{"compound": "B8 aluminum monophosphide", "system": "-2.25% equibiaxial strain in (11-20)", "experimental value": "unstrained AlP (phase not stated): band gap 2.5 eV (at 0 or 4 K)", "method": "MS2", "calculated band gap Eg [eV]": 0.00}
{"compound": "Ag2HgPbS2Te2", "space_group": "C2", "system": "under uniaxial strain of -1% in the [010] direction", "method": "HSE", "remark": "doubtful", "calculated band gap Eg [eV]": 0.24}
{"compound": "Ru2Ge3", "space_group": "R-3c", "system": "-0.5% equibiaxial strain in (10-10)", "experimental value": "unstrained Ru2Ge3 (tetragonal high-temperature phase, P-4c2): band gap 0.34 eV (high-temperature phase, gap derived from resistivity, resistivity vs temperature)", "method": "HSE", "calculated band gap Eg [eV]": 0.87}
{"compound": "Ba2ZnSeO6", "space_group": "Fm-3m", "system": "under uniaxial strain of +1.2% in the [001] direction", "method": "HSEsol", "calculated band gap Eg [eV]": 1.06}
{"compound": "Ca10SeSTe8", "space_group": "C222", "method": "HSE", "calculated band gap Eg [eV]": 3.22}
{"compound": "Pb3GeO", "space_group": "Pm-3m", "system": "at the lattice parameters of Pb3SiO", "method": "SCAN+rVV10", "calculated band gap Eg [eV]": 0.00}
{"compound": "ordered Na0.5Li0.5ScS2", "space_group": "P3m1", "system": "-1.5% equibiaxial strain in (0001)", "method": "sX-LDA", "calculated band gap Eg [eV]": 2.09}
{"compound": "Sn3HgZn3S7", "space_group": "R3m", "method": "HSE", "calculated band gap Eg [eV]": 0.71}
{"compound": "Ti3S2Se4", "space_group": "P3m1", "method": "mBEEF", "calculated band gap Eg [eV]": 0.00}
{"compound": "HfTe2", "space_group": "P63mc", "system": "-1.6% biaxial strain in the (0001) plane", "method": "rev-vdW-DF2", "calculated band gap Eg [eV]": 0.00}
{"compound": "BaZnAlGa2", "space_group": "Imm2", "method": "GGA-PBEsol", "calculated band gap Eg [eV]": 0.00}
{"compound": "V4ZnAlC2", "space_group": "P-6m2", "system": "under uniaxial strain of +1% in the [1-100] direction", "method": "r²SCAN", "calculated band gap Eg [eV]": 0.00}
{"compound": "Co6SiSb", "space_group": "P4/mmm", "method": "DFT-LDA", "calculated band gap Eg [eV]": 0.00}
{"compound": "SbBTe", "space_group": "R-3m", "method": "mBEEF", "calculated band gap Eg [eV]": 0.00}
{"compound": "C16H24B2P2", "space_group": "P-1", "system": "pressure: 1 GPa", "method": "DFT-LDA", "calculated band gap Eg [eV]": 3.74}
{"compound": "Ba3La3LuO9", "space_group": "R3", "method": "WC", "calculated band gap Eg [eV]": 3.06}
{"compound": "VTe2 (vanadium(IV) telluride)", "space_group": "P-3m1", "method": "HISS", "calculated band gap Eg [eV]": 0.00}
{"compound": "SrLa2HfO6", "space_group": "R-3", "method": "HSE", "calculated band gap Eg [eV]": 5.50}
{"compound": "HfSnS4", "space_group": "C2/m", "system": "-3% equibiaxial strain in (100)", "method": "HSE06+D3", "calculated band gap Eg [eV]": 1.03}
{"compound": "NbV2Sn6", "space_group": "C222", "method": "r²SCAN", "calculated band gap Eg [eV]": 0.00}
{"compound": "Y2Au5P2", "space_group": "P4/mmm", "method": "GGA-PBEsol", "calculated band gap Eg [eV]": 0.00}
{"compound": "C7H8P2O2", "space_group": "P-1", "method": "HSE06+D3(BJ)", "calculated band gap Eg [eV]": 1.80}
{"compound": "CCl3F3Ge", "space_group": "C2/m", "system": "uniaxial ε_[100] = +3%, ε⊥ = 0", "method": "GW (G₀W₀@r2SCAN)", "remark": "doubtful: the step to a band edge, which was taken from another method's bands, may not hold here", "calculated band gap Eg [eV]": 8.85}
{"compound": "TiSn2S2Te2Se2", "space_group": "C2/m", "system": "-3% biaxial strain in the (100) plane, other dimensions held", "method": "HSE06+D3(BJ)", "calculated band gap Eg [eV]": 0.00}
{"compound": "ReSTe", "space_group": "P63mc", "method": "r2SCAN+rVV10", "calculated band gap Eg [eV]": 0.00}
{"compound": "Nb2Se3", "space_group": "P21/m", "experimental value": "band gap 0 eV (a metal, no gap)", "method": "r2SCAN+SOC", "calculated band gap Eg [eV]": 0.00}
{"compound": "BaBi2Al2O7", "space_group": "R32", "system": "uniaxial ε_[0001] = -3%, ε⊥ = 0", "method": "r²SCAN", "calculated band gap Eg [eV]": 3.71}
{"compound": "Ca2CdZnSe4", "space_group": "Pmm2", "method": "MS2", "calculated band gap Eg [eV]": 1.88}
{"compound": "ZnIn2Se4 (zinc indium selenide)", "system": "ultrathin sheet, at the lattice parameters of ZnIn2S4", "method": "HSE06+D3(BJ)", "calculated band gap Eg [eV]": 0.00}
{"compound": "Fe3Co2PtNi2", "space_group": "Fmmm", "method": "HSE", "remark": "doubtful: the cell isn't fully relaxed", "calculated band gap Eg [eV]": 0.00}
{"compound": "BaLuP2O8", "space_group": "P-3m1", "system": "pressure: 4 GPa", "method": "HSE", "calculated band gap Eg [eV]": 0.00}
{"compound": "GeSi10C5", "space_group": "P3m1", "method": "r²SCAN", "calculated band gap Eg [eV]": 0.00}